Simulation summary

When ordered Hf0.5Zr0.5O2 (space group P-4m2, no. 115) is calculated with DFT (PBE), the cell volume per atom is 11.3 Å³ per atom.
We ran SevenNet-l3i5 (machine-learned potential) on PdPt2Ni3Si6 (space group P4mm, no. 99) and found that its cell volume per atom is 13.1 Å³ per atom.
We ran MACE-MPA-0 (machine-learned potential) on In2GaAlSe6 (space group P-6m2, no. 187) and found that its cell volume per atom is 25.3 Å³ per atom.
We ran DFT (PBE) on Ni6InAs (space group P4/mmm, no. 123) and found that its cell volume per atom is 12.3 Å³ per atom.
We ran SevenNet-l3i5 (machine-learned potential) on CuMnSb (space group I-4m2, no. 119) and found that its cell volume per atom is 18.8 Å³ per atom.
When In4AlP5 (space group Cm) (-1.5% uniaxial strain along [010]) is calculated with DFT (PBEsol), the cell volume per atom is 24.1 Å³ per atom.
We ran DFT (PBE) on In3Ga3N4As2 (space group P3m1, no. 156) (under biaxial strain of -1% in the (10-10) plane) and found that its cell volume per atom is 17.4 Å³ per atom.
When wurtzite InN (space group P63mc) (+0.8% uniaxial strain along [0001]) is calculated with PBEsol+D3(BJ), the cell volume per atom is 15.3 Å³ per atom. In the lab, unstrained InN (P63mc) shows a volume of 15.39 Å³/atom (diffraction).
When WMoSeTe3 (space group P3m1, no. 156) is calculated with rev-vdW-DF2, the cell volume per atom is 24.1 Å³ per atom.
We ran DFT (PBE) on ordered PtSi0.75Ge0.25 (space group Pm, no. 6) (under biaxial strain of -3% in the (001) plane) and found that its cell volume per atom is 15.3 Å³ per atom.
We ran DFT (PBEsol) on ScCu2InO4 (space group C2/m) (-1.5% biaxial strain in the (001) plane) and found that its cell volume per atom is 13.0 Å³ per atom.
We ran DFT (PBE) on Cs2GeSnCl6 (space group P4/mmm, no. 123) and found that its cell volume per atom is 33.6 Å³ per atom.
When ordered W0.875Mo0.125 (space group P-4m2, no. 115) ([110] axis strained uniaxially by +3%) is calculated with DFT (r2SCAN), the cell volume per atom is 16.3 Å³ per atom.
When ordered Ga0.75Al0.25P (space group Cm, no. 8) (under biaxial strain of +1.5% in the (001) plane) is calculated with DFT (PBE), the cell volume per atom is 21.3 Å³ per atom.
When Zr2Rh (space group I4/mcm, no. 140) is calculated with BLYP, the cell volume per atom is 20.7 Å³ per atom.
We ran revPBE on PbMgFeH6 (space group F-43m, no. 216) and found that its cell volume per atom is 9.7 Å³ per atom.